DFT results

Task: estimate the HSE06 result for GaAl3In3SbAs6 [Cm].
Answer: volume 25.9 Å³ per atom

Q: What does PBEsol give for Mg8SeSTe6 [Pm] (uniaxial [010] strain of +2%)?
A: The energy relative to the unstrained cell is 1.258 meV/atom and the uniaxial stress, positive in tension is 0.649 GPa.

Task: estimate the r²SCAN+SOC result for Hf2V2CN2 [Imm2] (on the lattice of Hf2Nb2CN2).
Answer: density of states within about 0.2 eV of the Fermi level 0.542 states/eV per atom

Q: What does OFR2 give for intermetallic Nb3Au2 [I4/mmm] (uniaxial [100] strain of +1.5%)?
A: The volume is 17.4 Å³ per atom.
In experiments on unstrained Nb3Au2 (I4/mmm), the volume is 17.34 Å³/atom (diffraction).

Task: estimate the PBEsol result for Zn2GaBiO6 [R3].
Answer: volume 11.1 Å³ per atom

Task: estimate the PBEsol result for tantalum niobium silicide (TaNb2Si2) [P4/mbm].
Answer: resistivity at 300 K 46.3 μΩ cm

Q: What does PET-OMat-S (machine-learned potential) give for PtSiP2 [P-4m2]?
A: The shear modulus (Hill average) is 29.50 GPa, the Young's modulus (Hill average) is 81.52 GPa, the elastic constant C11 is 157.6 GPa, the elastic constant C12 is 70.37 GPa, the elastic constant C13 is 101.7 GPa and the elastic constant C33 is 190.1 GPa.

Task: estimate the PBEsol+D3 result for strontium copper oxide (SrCu2O2) [I41/amd] (uniaxial [001] strain of -2%).
Answer: energy relative to the unstrained cell 3.106 meV/atom and uniaxial stress, positive in tension -3.660 GPa

Q: What does HSE06 give for RbTlI2O6 [Pm]?
A: The volume is 19.3 Å³ per atom.

Task: estimate the vdW-DF2 result for yttrium niobium sulfide (YNbS4) [P2/c] (in the LaNbS4 lattice).
Answer: theoretical smallest direct gap 1.006 eV

Task: estimate the r²SCAN result for intermetallic IrCuZnAl [I-4m2].
Answer: lowest optical phonon at the zone centre (negative if imaginary) 102.0 cm⁻¹

Task: estimate the r²SCAN result for beta-tritin tetranitride (remark: without LO-TO splitting).
Answer: top optical phonon 776 cm⁻¹

Task: estimate the PBEsol result for HfZr3Ga4 [Cm].
Answer: bulk modulus 127 GPa

Q: What does PBEsol give for high-pressure δ-divanadium pentoxide?
A: The static permittivity is 83.0.
When V2O5 (Pmmn) is measured, the static permittivity is 13.8.

Q: What does HSE06 give for Al3NiPtPdZr3 [P-6]?
A: The theoretical band gap is 0.00 eV.

Q: What does HSE06 give for intermetallic LaPtSn [P-6m2] (-2.4% isotropic strain within the (11-20) plane) (remark: without LO-TO splitting)?
A: The top optical phonon is 179 cm⁻¹.

Q: What does PBEsol give for intermetallic Sc2Mn2CoNi3 [Fmmm] (remark: doubtful: it relaxed to a cell whose proportions differ from the given one's by over 8%)?
A: The longitudinal speed of sound in a polycrystal is 5.617 km/s, the transverse speed of sound in a polycrystal is 2.829 km/s and the elastic Debye temperature is 400.7 K.

Task: estimate the HSE03 result for IrPdNi2Ge2 [P4mm].
Answer: density of states within about 0.2 eV of the Fermi level 0.298 states/eV per atom

Q: What does MACE-MPA-0 (machine-learned potential) give for wurtzite ZnTe [P63mc] (+1.2% shear strain between [11-20] and [0001])?
A: The energy relative to the unstrained cell is 0.239 meV/atom and the shear stress is 0.213 GPa.

Task: estimate the HSE12s result for gadolinium gallium oxide (Gd3GaO) [Pm-3m] (uniaxial [001] strain of -3.6%) (remark: not the ground state).
Answer: net moment 4.53 μB per atom

Q: What does r²SCAN give for potassium cadmium yttrium fluoride (KCdYF6) [P312]?
A: The volume is 18.3 Å³ per atom.

Q: What does r²SCAN+D3(BJ) give for Po3Se4S2 [P1] (remark: doubtful)?
A: The mean electron mass is 0.24 electron masses.

Task: estimate the HSE06 result for CoC2N2S2 [C2/m] (under 1 GPa pressure).
Answer: largest spin moment on one atom 2.567 μB
In experiments on CoC2N2S2 (C2/m) at ambient pressure, the ordered moment is 3.018 μB (for Co, 1.5 K, powder neutron diffraction).

Q: What does PBEsol give for Ga5N3P2 [R3m]?
A: The lowest optical phonon at the zone centre (negative if imaginary) is 60.43 cm⁻¹.